Simulation summary

Crystal & Space group & lab value & Functional & E_form [eV per atom] \\
\hline
BaSbTe₃F & P4/nmm & - & r2SCAN+rVV10 & -1.35 \\
RbNaTe & P4/nmm & - & HSE06+D3 & -1.18 \\
NaK₂PO₄ & I4̄ & - & r2SCAN+rVV10 & -2.40 \\
BSeCl & Pnma & - & r2SCAN+rVV10 & -0.58 \\
CaAg2Si2 & I4/mmm & - & PBE & -0.30 \\
CaCo2PtO6 & Cmcm & - & r²SCAN & -1.55 \\
CrMoP₂ & P6̄m2 & - & r²SCAN & -0.55 \\
KSr3TaO6 & R-3c & - & r²SCAN & -2.97 \\
Ba₂OCN₂ & R3̄m & - & HSE06+D3 & -1.47 \\
Cd₂CsSb₂ & I4/mmm & - & r²SCAN & -0.36 \\
AlScCl₆ & R3 & - & r2SCAN+rVV10 & -2.17 \\
ThTeSe & Pnma & - & r2SCAN+rVV10 & -1.82 \\
ZnRbP & P6₃/mmc & - & r2SCANh & -0.56 \\
K₂SiSb₂ & Ibam & - & r2SCAN+rVV10 & -0.40 \\
Cs2NaBi & P63/mmc & - & r2SCAN+rVV10 & -0.53 \\
Ta₂Se₃S₃ & P2₁/m & - & vdW-DF3-opt2 & -0.79 \\
RbSeO₂F & Pc & - & r²SCAN & -1.65 \\
Re₂Y₂I & R3̄m & - & r2SCAN+rVV10 & -0.53 \\
Pb₂SrCl₆ & P31m & - & r2SCAN+rVV10 & -1.94 \\
TiZr₂Pb₃O₉ & P3m1 & - & HSE06 & -2.47 \\
ZrPdCl₆ & C2/m & - & HSE06+D3 & -1.48 \\
Hg₂Li & P6/mmm & Hg2Li (phase not stated): formation enthalpy = -104.4 kJ/mol & r²SCAN & -0.24 \\
RuYSi & Pnma & - & PBEsol & -0.85 \\
K2AgAuTe2 & P2/m & - & r2SCAN+rVV10 & -0.69 \\
TlAsS₂ & R3̄m & - & r2SCAN+rVV10 & -0.23 \\
Rb2Cu2TiSe4 & P42/nnm & - & r2SCAN+rVV10 & -1.12 \\
NF₃ & P6₃mc & - & rev-vdW-DF2 & -0.53 \\
Ag6ZnGa & Fm-3m & - & r²SCAN & 0.01 \\
CsBF₄ & I4/mcm & CsBF4 (Pnma): formation enthalpy = -1887.8 kJ/mol, or -3.261 eV/atom (298 K) & r²SCAN & -3.23 \\
H2SO4 & C2/c & H2SO4 (phase not stated): formation enthalpy = -193.1 kcal/mol, or -1.196 eV/atom (from rhombic sulfur and gaseous elements) & r2SCAN+D4 & -1.22 \\
Zr₃NaAsS₄ & P3m1 & - & r2SCAN+rVV10 & -1.66 \\
Ni₃P & R3 & Ni3P (I-4): formation enthalpy = -192 kJ/mol (give or take 0.021, interpolated from the trend with composition, by direct drop calorimetry) & PBEsol & -0.41 \\